Simulation summary

formula; space group; case; expt.; method; volume [Å³ per atom]
Zr4BN3; Pm-3m; spin polarisation off; -; DFT-r2SCAN; 13
Y6Te5S; C2/m; -; -; DFT-r2SCAN; 28
MgHgS2; I-42d; -; -; DFT-r2SCAN; 24
alpha-ZnP2; P43212; -; volume 19.99 Å³/atom (diffraction); DFT-r2SCAN; 20
Ag2GaBS4; I-4; -; -; DFT-HSE06; 19
Zr6AlTe2; P-62m; -; -; DFT-r2SCAN; 22
CaIn2I8; C2/m; -; -; r2SCAN+rVV10; 43
Ca23Zr4VO32; Cmmm; -; -; r2SCAN0; 14